| Compound | Symmetry | System | Theory | Remark | Result | experimental value |
|---|---|---|---|---|---|---|
| Co2Pd3Si10 | I4/mmm, tetragonal | +1.6% biaxial strain parallel to (001) | vdW-DF | doubtful | ΔE vs. the undeformed cell 2.044 meV atom⁻¹ | - |
| LuInAl2As4 | P4/mmm, tetragonal | - | DFT (PBEsol) | - | V/N 20.6 Å³/atom | - |
| CdZn3SO3 | Pm, monoclinic | -0.75% biaxial strain parallel to (001) | DFT (PBEsol) | - | lattice parameter a 5.432 Å; unit-cell parameter b 3.438 Å; c-axis lattice parameter 6.270 Å; D_calc 5.513 g/cc; mean distance to the closest neighbouring atom 2.024 Å; shortest Cd nearest-neighbour distance 2.177 Å | - |
| AgPbF6 | P-1 | - | DFT-LDA | doubtful: it relaxed to a cell whose proportions differ from the given one's by over 8% | E_form -1.73 eV per atom | - |
| ZrTiO4 | Cmmm | +1% biaxial strain in the (001) plane | DFT (PBEsol) | - | calculated direct band gap 2.237 eV | unstrained ZrTiO4 (alloy, Pbcn): band gap 3.65 eV (diffuse reflectance at room temperature) |
| zinc telluride | R3m, rhombohedral | - | bond-order (force field) | - | elastic-constant Debye temperature T_D 210.0 K | ZnTe (F-43m): Debye temperature 223.2 K (0 K value from elastic constants) |
| Mg4TeO7 | F-43m, cubic | - | DFT (PBEsol) | - | electron effective mass 0.29 m0 | - |
| L12 InPt3 | Pm-3m, cubic | - | r²SCAN+rVV10 | - | density of electronic states g(E) within roughly 0.2 eV on either side of the Fermi level 0.722 states/eV per atom; ⟨v_F⟩ 4.121 10⁵ m/s; Voigt–Reuss–Hill shear modulus 74.75 GPa; modulus of elasticity (Hill average) 202.3 GPa; C11 299.6 GPa; C12 194.2 GPa | - |
| Be2ZnCdO4 | Pm, monoclinic | -1.5% [100] uniaxial strain, lateral dimensions fixed | DFT (PBEsol) | - | electron effective mass 0.32 m0 | - |
| Ti3TlN | Pm-3m | - | DFT (PBEsol) | - | D_calc 8.363 g/cc; mean distance to the closest neighbouring atom 2.251 Å; lattice parameter a 4.158 Å; ⟨d_NN⟩ (Tl site, 12-fold coordination) 2.940 Å | a = 4.191 Å (perovskite) |
| Ta2Nb2C3 | I4/mmm | - | DFT-LDA | doubtful: it includes the strain energy of another functional's geometry | E_form -0.65 eV per atom | - |
| lanthanum scandate | P3m1, trigonal | - | GW (G0W0 from PBE) | - | calculated band-gap energy 5.40 eV | LaScO3 (Pnma): band gap 6.0 eV (onset of optical conductivity) |
| TaNb3N4 | R-3m, rhombohedral | - | r²SCAN+rVV10 | - | V/N 10.9 Å³/atom | - |
| SnReS4 | P-6m2 | - | PBE+D3(BJ) | - | D_calc 6.104 g/cc; mean distance to the closest neighbouring atom 2.494 Å; lattice parameter a 3.415 Å; c-axis lattice parameter 11.66 Å; ⟨d_NN⟩ (Sn site, 6-fold coordination) 2.566 Å | - |
| bixbyite indium oxide | - | - | DFT (PBEsol) | - | electron effective mass 0.17 m0 | electron mass 0.3 m_e (crystalline) |
| tellurium | Pm-3m, cubic | -1.5% biaxial strain parallel to (110) | DFT (PBE) | doubtful | ΔE vs. the undeformed cell 3.764 meV atom⁻¹ | - |
| Sr2ZnMoO6 | I4/m | - | DFT (PBEsol) | - | electron effective mass 1.69 m0 | - |
| LaYGa2O6 | P4/mmm | at 6 GPa | DFT (PBE) | - | V/N 11.3 Å³/atom | - |
| Co2SnSi | Imm2, orthorhombic | -1% biaxial strain parallel to (100) | DFT (PBE) | - | lattice parameter a 5.127 Å; unit-cell parameter b 7.890 Å; c-axis lattice parameter 8.716 Å; D_calc 7.479 g/cc; mean distance to the closest neighbouring atom 2.401 Å; shortest Sn nearest-neighbour distance 2.495 Å | - |
| Ga2BAs3 | P3m1, trigonal | - | DFT (PBE) | - | V/N 20.4 Å³/atom | - |
| CsCNS | Pnma, orthorhombic | sheared by +2.4% between the [010] and [001] axes | DFT (PBEsol) | without LO-TO splitting | top zone-centre optical mode 2067 1/cm | - |
| rock-salt strontium telluride | Fm-3m, cubic | uniaxial [001] strain of +1.2% | DFT (PBE) | - | lowest ω_opt(Γ) (< 0 if imaginary) 100.4 1/cm; average high-frequency dielectric constant 5.915; isotropically averaged refractive index n(λ → ∞) 2.432; birefringence (n_e − n_o) -0.008 | unstrained SrTe (Fm-3m): refractive index 2.408 (at 589 nm) |
| TaNbO5 | P21/m | -1.2% uniaxial strain along [010] | DFT (PBE) | - | reciprocal of the direction-averaged inverse hole effective mass 2.118 m0; ΔE vs. the undeformed cell 2.245 meV atom⁻¹; uniaxial stress (+ tensile, − compressive) -4.088 GPa | - |
| Cu2InScO4 | P-3m1, trigonal | - | r2SCAN meta-GGA | - | lowest ω_opt(Γ) (< 0 if imaginary) 44.63 1/cm | - |
| ScPb2TaO6 | Pmm2 | - | DFT (PBEsol) | - | lowest ω_opt(Γ) (< 0 if imaginary) -79.95 1/cm | - |
| Pb2TiHfO6 | P4/mmm, tetragonal | - | SevenNet-l3i5 (machine-learned potential) | - | E_form -2.41 eV per atom | - |
| tetragonal germanium dioxide | - | - | HSE06 hybrid DFT | - | calculated direct band gap 3.182 eV | band gap 4.68 eV (rutile) |
| Co2Ni2SiGe | P3m1 | - | DFT (PBEsol) | - | E_form -0.39 eV per atom | - |
| AgCo2Sn | F-43m, cubic | - | DFT (PBE) | - | net spin moment 0.71 μB per atom | - |
| manganese disulfide | Pa-3, cubic | lattice fixed to that of MnSe2 | DFT-LDA | - | net spin moment 0.39 μB per atom | - |
| indium nitride | - | -2.25% (10-10) biaxial strain, out-of-plane dimension fixed | DFT (PBE) | - | ΔE vs. the undeformed cell 15.98 meV atom⁻¹; ⟨σ_∥⟩ (tension positive) -7.020 GPa | - |
| rutile VO2 | P42/mnm | -0.8% biaxial strain in the (100) plane | DFT (PBEsol) | - | density of electronic states g(E) within roughly 0.2 eV on either side of the Fermi level 0.513 states/eV per atom; spin polarization near the Fermi level 75.96 %; maximum atom-resolved spin moment 0.995 μ_B; ΔE vs. the undeformed cell 1.289 meV atom⁻¹; ⟨σ_∥⟩ (tension positive) -2.336 GPa | - |